First-principles data

VHfWC₃ [P3̄m1] by DFT (r2SCAN) → crystallographic density Dx 11.82 g/cc, average nearest-neighbor distance 2.166 Å, cell length a 3.103 Å, c-axis lattice parameter 15.14 Å, average distance from the W site to its 6 nearest neighbors 2.180 Å
MgTaVO2F8 [Cm] by HSE06+D3(BJ) → computed direct band gap 4.249 eV, shear modulus (VRH average) 12.04 GPa, Young's modulus E in the Hill approximation 31.34 GPa, Voigt-Reuss-Hill Poisson ratio ν_VRH 0.301
fluorite-type lutetium dihydride [Fm3̄m] by DFT (r2SCAN) → crystallographic density Dx 9.447 g/cc, average nearest-neighbor distance 2.162 Å, cell length a 4.993 Å, average distance d_avg from Lu to the 8 nearest atoms 2.162 Å [observed: density = 9.22 g/cm³ (fluorite), a = 5.033 Å (cubic fluorite-type, powder)]
Cs2Hg3Zr2S8 [P-1] by DFT (r2SCAN) → hole effective mass (harmonic mean over directions) 2.378 m_0
CsInCdBr6 [P312] by DFT (r2SCAN) → atomic volume 40 A^3/atom
InSbS4 [P2/m], -1% uniaxial strain along [010] by r2SCAN+D3(BJ) → computed bandgap 0.5 eV
TaNb₄ [I4/mmm] by r2SCAN+SOC → atomic volume 18 A^3/atom
SrCa₂P₂ [P3̄m1] by hybrid DFT (HSE06) → formation energy -1.2 eV per atom
Rh₅Cu [P4/mmm], P = 8 GPa by DFT (r2SCAN) (remark: without LO-TO splitting) → maximum zone-center phonon frequency (no LO-TO splitting) 270 cm^-1
PtAuSn₄ [P4/mmm] by DFT (r2SCAN) → formation energy -0.2 eV per atom
Zr₂AuZn [Pmm2] by PET-OMat-S (machine-learned potential) → lowest zone-center optical phonon frequency (negative if imaginary) 74.13 cm^-1
Cu2TeBr6 [R-3] by DFT (LDA) → atomic volume 26 A^3/atom
α-Bi₂SeO₅, +1.5% biaxial strain parallel to (001) by SevenNet-l3i5+D3(BJ) (machine-learned potential) → atomic volume 16 A^3/atom [observed: unstrained Bi2SeO5 (Aem2): volume = 15.91 Å³/atom (293 K, diffraction)]
IrGaS [Pmn2₁] by DFT (r2SCAN) → me* 0.57 m_0
TiSe₃ (titanium triselenide) [P2₁/m] by GFN1-xTB (tight binding) (remark: doubtful; without LO-TO splitting) → maximum zone-center phonon frequency (no LO-TO splitting) 291 cm^-1
HfCu₂Si₂ [I4/mmm] by HSE12s+SOC → computed bandgap 0.0 eV